Crystal & Symmetry & System & Method & ΔE_f [eV atom⁻¹] & expt. \\
\hline
BaYBi & No. 139 & - & DFT-PBE & -0.73 & - \\
CeNi4In & F-43m & - & DFT-r2SCAN & -0.34 & - \\
La2MgSnO6 & R-3 & - & DFT-r2SCAN & -3.06 & - \\
W5Ga2C4 & P-6m2 & - & DFT-r2SCAN & -0.09 & - \\
LiCaAlF6 & P-31c & - & DFT-r2SCAN & -3.87 & - \\
Mn3Al5 & I4/mmm & - & DFT-r2SCAN & -0.28 & - \\
RaNiSi & No. 12 & - & DFT-r2SCAN & -0.40 & - \\
Nb3V2Si3 & No. 193 & - & DFT-r2SCAN & -0.68 & - \\
SrSiAs2 & No. 122 & - & DFT-r2SCAN & -0.75 & - \\
antiperovskite Ca3PbO & No. 221 & - & DFT-PBEsol & -1.63 & - \\
YGa & Pm-3m & - & DFT-r2SCAN & -0.65 & YGa (Cmcm): formation enthalpy = -140 kJ/mol (powder, high-temperature direct synthesis calorimetry) \\
SrCdAs2O7 & No. 2 & - & DFT-r2SCAN & -1.87 & - \\
Co15Ir8B6 & Fm-3m & - & DFT-r2SCAN & -0.07 & - \\
TlCaI3 & C2/m & - & DFT-r2SCAN & -1.40 & - \\
Ta2S & No. 129 & - & DFT-r2SCAN & -0.68 & - \\
TlZrTe2 & No. 160 & - & r2SCAN+rVV10 & -0.80 & - \\
La2LuYO6 & No. 14 & - & DFT-r2SCAN & -3.77 & - \\
Tb2Ni3Ir & No. 166 & - & DFT-r2SCAN & -0.57 & - \\
HoZrN2 & No. 166 & - & DFT-r2SCAN & -2.01 & - \\
ThPtAu2 & Pmmn & - & DFT-r2SCAN & -0.84 & - \\
TlGaF4 & No. 62 & - & r2SCAN+rVV10 & -2.67 & - \\
Pb3Mg4TiO12 & No. 146 & - & DFT-r2SCAN & -2.13 & - \\
Li2PO2N & No. 39 & - & DFT-r2SCAN & -2.04 & - \\
Na2SbF5 & P1 & - & DFT-r2SCAN & -2.72 & - \\
Bi2O2Te & I4/mmm & - & r2SCAN+rVV10 & -1.02 & - \\
La2SbP & No. 166 & - & r2SCAN+rVV10 & -1.64 & - \\
Ni4SiP & No. 123 & - & DFT-r2SCAN & -0.46 & - \\
Sr2Pt2Cd & No. 71 & - & DFT-PBE & -0.74 & - \\
LiAgF6 & P-31c & - & r2SCAN+rVV10 & -1.44 & - \\
LiNb3O4 & No. 115 & non-spin-polarized & DFT-r2SCAN & -1.81 & - \\
Sc2Mo3Ge4 & No. 62 & - & DFT-r2SCAN & -0.57 & - \\
TmCuPb & No. 216 & - & DFT-r2SCAN & -0.51 & - \\